## Sc₂AlGaSiO₈ in Cm, No. 8, +1% biaxial strain parallel to (010)
PBEsol results
lattice constant a: 11.60 Å
lattice constant b: 2.906 Å
lattice constant c: 9.760 Å
density: 4.154 g/cm³
mean distance to the nearest neighbour: 1.874 Å
shortest distance from Sc to its first shell of neighbours: 1.945 Å

## TaSnS₂ in P6₃/mmc, No. 194, -1% biaxial strain parallel to (0001)
r²SCAN results
lattice constant a: 3.293 Å
lattice constant c: 17.57 Å
density: 7.322 g/cm³
mean distance to the nearest neighbour: 2.554 Å
shortest distance from S to its first shell of neighbours: 2.464 Å
longest distance from S to its first shell of neighbours: 2.464 Å
observed: unstrained TaSnS2 (P63/mmc): a = 3.28 Å (powder, X-ray diffraction); unstrained TaSnS2 (P63/mmc): density 7.31 g/cm³ (density from cell, neutron powder diffraction)

## MgAl₂SnO₆ in R32, No. 155
r²SCAN results
lattice constant a: 5.089 Å
lattice constant c: 12.74 Å
density: 5.110 g/cm³
mean distance to the nearest neighbour: 1.907 Å
shortest distance from Al to its first shell of neighbours: 1.861 Å
longest distance from Al to its first shell of neighbours: 1.941 Å

## TaWSSe₃ in P3m1, No. 156, +0.75% biaxial strain parallel to (0001)
PBE+D3(BJ) results
lattice constant a: 3.349 Å
lattice constant c: 12.49 Å
density: 8.675 g/cm³
mean distance to the nearest neighbour: 2.527 Å
shortest distance from Se to its first shell of neighbours: 2.548 Å
longest distance from Se to its first shell of neighbours: 2.594 Å

## ordered W₀.₇₅Mo₀.₂₅S₂ in P-6m2, No. 187
PBE+D3(BJ) results
lattice constant a: 3.152 Å
lattice constant c: 24.23 Å
density: 7.198 g/cm³
mean distance to the nearest neighbour: 2.405 Å

## MoSeTe in P-6m2, -1% biaxial strain in the (0001) plane
rev-vdW-DF2 results
lattice constant a: 3.381 Å
lattice constant c: 13.61 Å
density: 7.456 g/cm³
mean distance to the nearest neighbour: 2.632 Å
shortest distance from Te to its first shell of neighbours: 2.707 Å
longest distance from Te to its first shell of neighbours: 2.707 Å

## CaTaSbO6 in F-43m
PBEsol results
lattice constant a: 7.833 Å
density: 6.064 g/cm³
mean distance to the nearest neighbour: 2.048 Å

## AgCuNiSn in F-43m
PBE results
lattice constant a: 6.297 Å
density: 9.281 g/cm³
mean distance to the nearest neighbour: 2.727 Å

## ScInSi₂O₇ in C2, No. 5
PBE results
lattice constant a: 6.646 Å
lattice constant b: 8.661 Å
lattice constant c: 4.749 Å
density: 4.089 g/cm³
mean distance to the nearest neighbour: 1.728 Å
β of the conventional cell: 103.0 °

## RuIr in P-6m2, -2% biaxial strain in the (0001) plane
PBEsol results
lattice constant a: 2.654 Å
lattice constant c: 4.355 Å
density: 18.33 g/cm³
mean distance to the nearest neighbour: 2.654 Å
shortest distance from Ru to its first shell of neighbours: 2.654 Å
longest distance from Ru to its first shell of neighbours: 2.663 Å

## Nb₂RuCu in P4/mmm, No. 123
r²SCAN results
lattice constant a: 3.008 Å
lattice constant c: 6.831 Å
density: 9.418 g/cm³
mean distance to the nearest neighbour: 2.724 Å
shortest distance from Cu to its first shell of neighbours: 2.735 Å
longest distance from Cu to its first shell of neighbours: 3.008 Å

## ordered Si₀.₅Ge₀.₅ in P3m1, No. 156, at 2 GPa
PBEsol results
lattice constant a: 3.893 Å
lattice constant c: 12.76 Å
density: 3.996 g/cm³
mean distance to the nearest neighbour: 2.368 Å
shortest distance from Ge to its first shell of neighbours: 2.383 Å
longest distance from Ge to its first shell of neighbours: 2.448 Å

## NbMoS₄, two-dimensional crystal
PBE results
lattice constant a: 3.276 Å
lattice constant b: 5.683 Å
mean distance to the nearest neighbour: 2.432 Å
height between the outermost atoms: 3.124 Å

## ordered Ta₀.₄Nb₀.₆N in C2/m, No. 12, at 12 GPa
r²SCAN results
lattice constant a: 10.31 Å
lattice constant b: 3.034 Å
lattice constant c: 7.573 Å
density: 11.35 g/cm³
mean distance to the nearest neighbour: 2.135 Å
shortest distance from N to its first shell of neighbours: 2.061 Å

## Mn₂BiCl in P3m1, No. 156, at 1.5 GPa
PBE results
lattice constant a: 4.057 Å
lattice constant c: 6.395 Å
density: 6.455 g/cm³
mean distance to the nearest neighbour: 2.815 Å
shortest distance from Bi to its first shell of neighbours: 2.793 Å
longest distance from Bi to its first shell of neighbours: 2.794 Å

## L10 NiFe in P4/mmm, at 10 GPa
PBE results
lattice constant a: 2.474 Å
lattice constant c: 3.539 Å
density: 8.781 g/cm³
mean distance to the nearest neighbour: 2.474 Å
shortest distance from Fe to its first shell of neighbours: 2.474 Å
longest distance from Fe to its first shell of neighbours: 2.488 Å
observed: NiFe (tetrataenite, P4/mmm) at ambient pressure: a = 2.533, c = 3.582 Å (X-ray diffraction), density 8.28 g/cm³

## indium (In) in I-43m, No. 217
PBE results
lattice constant a: 11.74 Å
density: 6.830 g/cm³
mean distance to the nearest neighbour: 3.181 Å
shortest distance from In to another atom: 3.112 Å
observed: In (distorted fcc, I4/mmm): density 7.3 g/cm³

## orthorhombic palladium monosilicide, +1.5% biaxial strain parallel to (001)
PBE results
lattice constant a: 5.700 Å
lattice constant b: 3.525 Å
lattice constant c: 6.083 Å
density: 7.309 g/cm³
mean distance to the nearest neighbour: 2.464 Å
shortest distance from Pd to its first shell of neighbours: 2.464 Å
observed: PdSi (Pnma): a = 5.599, b = 3.381, c = 6.133 Å (diffraction, on the paper's own axes); unstrained PdSi (Pnma): density 7.69 g/cm³

## caesium selenide (Cs₂Se) in P6₃/mmc, No. 194, at 0.5 GPa
PBE results
lattice constant a: 6.019 Å
lattice constant c: 8.023 Å
density: 4.548 g/cm³
mean distance to the nearest neighbour: 3.654 Å
observed: Cs2Se (phase not stated) at ambient pressure: density 4.39 g/cm³ (pycnometric)

## InB₂N₃ in P3m1, No. 156
PBEsol results
lattice constant a: 2.847 Å
lattice constant c: 14.80 Å
density: 5.707 g/cm³
mean distance to the nearest neighbour: 1.623 Å
shortest distance from B to its first shell of neighbours: 1.465 Å
longest distance from B to its first shell of neighbours: 1.721 Å

## In2BiBr in Imm2, +1.5% biaxial strain in the (001) plane
PBEsol results
lattice constant a: 4.090 Å
lattice constant b: 4.544 Å
lattice constant c: 13.14 Å
density: 7.053 g/cm³
mean distance to the nearest neighbour: 2.960 Å
shortest distance from Br to its first shell of neighbours: 3.057 Å

## monoclinic zinc tungstate, +2% biaxial strain parallel to (100)
PBE results
lattice constant a: 4.655 Å
lattice constant b: 5.935 Å
lattice constant c: 5.078 Å
density: 7.416 g/cm³
mean distance to the nearest neighbour: 1.899 Å
shortest distance from W to its first shell of neighbours: 1.815 Å
observed: ZnWO4 (P2/c): a = 4.693, b = 5.721, c = 4.928 Å (diffraction, on the paper's own axes); unstrained ZnWO4 (P2/c): density 7.87 g/cm³

## CsNiZrF₇ in Cmcm, No. 63
PBE+U results
lattice constant a: 6.563 Å
lattice constant b: 11.70 Å
lattice constant c: 8.193 Å

## Mg₆S₄TeSe in P3, No. 143, -1.2% biaxial strain parallel to (0001)
PBEsol results
lattice constant a: 7.092 Å
lattice constant c: 6.710 Å
density: 2.731 g/cm³
mean distance to the nearest neighbour: 2.469 Å
shortest distance from Te to its first shell of neighbours: 2.726 Å
longest distance from Te to its first shell of neighbours: 2.797 Å